Calculated properties

As measured, CoF2 (P42/mnm) has a bulk modulus of 108.7 GPa.
Task: estimate the BEEF-vdW result for rutile-type cobalt difluoride.
Answer: bulk elastic modulus 93 GPa

When SnS2 (P-3m1) is measured, the bulk modulus is 29 GPa (berndtite, single crystal, linear P-V fit to 5 GPa, static compression).
Q: What does r2SCAN0 give for berndtite (tin(IV) sulfide) (space group No. 164)?
A: The bulk elastic modulus is 26 GPa.

As measured, HfB2 (P6/mmm) has a bulk modulus of 222 GPa.
Q: What does rVV10 give for AlB2-type HfB2 (space group P6/mmm)?
A: The bulk elastic modulus is 251 GPa.

When YMg (Pm-3m) is measured, the bulk modulus is 42 GPa (Voigt average from measured stiffnesses).
Task: estimate the PBE+D3 result for B2 YMg (space group Pm-3m).
Answer: bulk elastic modulus 42 GPa